DFT results

InZrSc$_2$ [P4/mmm], biaxially strained by +2% in the (001) plane | DFT-LDA (remark: without LO-TO splitting) | highest-frequency Γ mode without LO–TO splitting: 221 1/cm
Rb2TiCl4Br2 [I4/mmm] | DFT-LDA (remark: without LO-TO splitting) | highest-frequency Γ mode without LO–TO splitting: 347 1/cm
C54 titanium digermanide [Fddd], -1.5% [001] uniaxial strain | DFT (r2SCAN) (remark: without LO-TO splitting) | highest-frequency Γ mode without LO–TO splitting: 331 1/cm
red lead (Pb$_3$O$_4$) [Pbam], biaxially strained by -0.75% in the (100) plane | DFT (PBEsol) (remark: without LO-TO splitting) | highest-frequency Γ mode without LO–TO splitting: 500 1/cm; vs expt.: unstrained Pb3O4 (minium, P42/mbc): highest zone-centre phonon = 548 cm⁻¹ (powder, 295 K, micro-Raman)
Rb2NaHgF6 [Fm-3m], on the lattice of Rb2NaZnF6 | DFT (PBEsol) (remark: without LO-TO splitting) | highest-frequency Γ mode without LO–TO splitting: 528 1/cm
Ag1 O4 Se1 [P1̄], at the lattice parameters of AgSO₄ | MACE-MPA-0 (machine-learned potential) (remark: without LO-TO splitting) | highest-frequency Γ mode without LO–TO splitting: 730 1/cm
AlKSe$_2$ [I-42d] | DFT (r2SCAN) (remark: without LO-TO splitting) | highest-frequency Γ mode without LO–TO splitting: 379 1/cm
MgPb$_2$S$_3$ [P-3m1] | PET-OMat-S (machine-learned potential) (remark: without LO-TO splitting) | highest-frequency Γ mode without LO–TO splitting: 263 1/cm